DFT-r2SCAN predicts that triclinic ZnAs (zinc monoarsenide) (P-1, #2) has an absorption of a small sphere in water (400 to 700 nm) of 6.6 μm²/μm³ and an absorption of a small sphere in water (700 to 1350 nm) of 2.2 μm²/μm³.
DFT-r2SCAN gives monoclinic BaNb₂O₆ (barium metaniobate) (C2/m, #12) a r2SCAN gap without the coupling of 3.94 eV. In the lab, BaNb2O6 (C2221) shows a band gap of 3.84 eV (powder, diffuse reflectance).
DFT-r2SCAN gives LaPdZn2 (Cmcm) an absorption of a small sphere in water (400 to 700 nm) of 17 μm²/μm³ and an absorption of a small sphere in water (700 to 1350 nm) of 6.0 μm²/μm³.
r2SCAN+rVV10 gives Cs2CaAt2Cl2 (I4/mmm) an electrons per atom (filled shells, Cs 5p) of 6.0, a band centre from the valence band top (filled shells, Cs 5p) of -7.17 eV, an electrons per atom (filled shells, At 6p) of 5.7, a band centre from the valence band top (filled shells, At 6p) of -0.54 eV, an electrons per atom (filled shells, Cl 3p) of 5.8 and a band centre from the valence band top (filled shells, Cl 3p) of -2.65 eV.
DFT-r2SCAN gives rhombohedral Sn₃Ga₃In (R-3, #148) a reflectance (450 nm) of 82 %, a reflectance (550 nm) of 83 %, a reflectance (633 nm) of 83 % and a reflectance (650 nm) of 83 %.
r2SCAN+U predicts that monoclinic VO₂ (vanadium(IV) oxide) (C2/c, #15) has an elastic constant (C46) of 4.9 GPa.
DFT-r2SCAN predicts that cubic ZnNiZrMg (F-43m, #216) has an interband ε2 (0.5 eV) of 39, an interband ε2 (0.75 eV) of 63, an interband ε2 (1 eV) of 45, an interband ε2 (1.25 eV) of 33, an interband ε2 (1.5 eV) of 18 and an interband ε2 (2 eV) of 13.
DFT-r2SCAN gives monoclinic Au₃GeP₇ (P2₁/m, #11) an elastic constant (C44) of 38.4 GPa, an elastic constant (C55) of 34.4 GPa, an elastic constant (C66) of 61.7 GPa, an elastic constant (C15) of 15.3 GPa, an elastic constant (C25) of -13.6 GPa and an elastic constant (C35) of 4.8 GPa.
DFT-r2SCAN predicts that tetragonal Ir₅Ta₄Ti (P4/mmm, #123) has a reflectance (450 nm) of 56 %, a reflectance (550 nm) of 51 %, a reflectance (633 nm) of 46 % and a reflectance (650 nm) of 45 %.
DFT-r2SCAN gives Sr2Ga7Si (P-4m2) a resistivity times mean free path along worst axis of 99.4 ×10⁻¹⁶ Ω m².
DFT-r2SCAN predicts that La2Co3ZnGe4 (P-4m2) has a resistivity times mean free path along worst axis of 39.8 ×10⁻¹⁶ Ω m².
DFT-r2SCAN gives La2Ir3CuAs4 (P-4m2) a permittivity at 633 nm (ε1) of 1.6 and a permittivity at 633 nm (ε2) of 10.
DFT-HSE06 predicts that orthorhombic MnYbFrSe₃ (Cmcm, #63) has a calculated band gap of 0.97 eV.
DFT-r2SCAN gives trigonal CuBaLiF₆ (P312, #149) an energy above hull of 21 meV/atom, a cohesive energy of 4.30 eV/atom and a density of 4.12 g/cm³.
r2SCAN+rVV10 gives hexagonal Ce₂KSe₃ (P6₃/mmc, #194) a largest spin moment within a sphere of 1.06 μB.
DFT-r2SCAN predicts that Ba3Pb2PaO9 (P-3m1) has an interband ε2 (0.5 eV) of 0.00, an interband ε2 (0.75 eV) of 0.00, an interband ε2 (1 eV) of 0.00, an interband ε2 (1.25 eV) of 0.73, an interband ε2 (1.5 eV) of 2.0 and an interband ε2 (2 eV) of 1.1.
DFT-r2SCAN predicts that tetragonal Ir₃NiCa₂Si₄ (P-4m2, #115) has a volume of 16.4 Å³/atom.
r2SCAN+U predicts that AgNiF4 (P21/c) has an elastic constant (C11) of 132 GPa, an elastic constant (C12) of 95.4 GPa, an elastic constant (C13) of 75.0 GPa, an elastic constant (C22) of 133 GPa, an elastic constant (C23) of 82.3 GPa and an elastic constant (C33) of 140 GPa.
DFT-r2SCAN predicts that triclinic TiTl₃OF₅ (P1, #1) has a formation energy of -2.60 eV/atom.
DFT-r2SCAN predicts that K2PaWO6 (Fm-3m) has a net magnetic moment of 0.10 μB/atom.
DFT-HSE06 gives orthorhombic FeNa₂KO₃ (Pnma, #62) a sizes of the largest moments within atomic spheres (Fe) of 3.70 μB and a sizes of the largest moments within atomic spheres (O) of 0.21 μB.
r2SCAN+rVV10 predicts that orthorhombic ZnCa₂Sb₂ (Ibam, #72) has an interband ε2 (0.5 eV) of 0.13, an interband ε2 (0.75 eV) of 0.50, an interband ε2 (1 eV) of 0.86, an interband ε2 (1.25 eV) of 1.0, an interband ε2 (1.5 eV) of 2.0 and an interband ε2 (2 eV) of 8.3.
r2SCAN+rVV10 gives orthorhombic Cs₃SbSe₄ (Pnma, #62) a band centre from the valence band top (filled shells, Se 4p) of -1.01 eV.
DFT-r2SCAN predicts that Ta5RhIr4 (P4/mmm) has a states at the Fermi level per eV per atom of its element (Ta 5d) of 0.85, a states at the Fermi level per eV per atom of its element (Rh 4d) of 0.38 and a states at the Fermi level per eV per atom of its element (Ir 5d) of 0.35.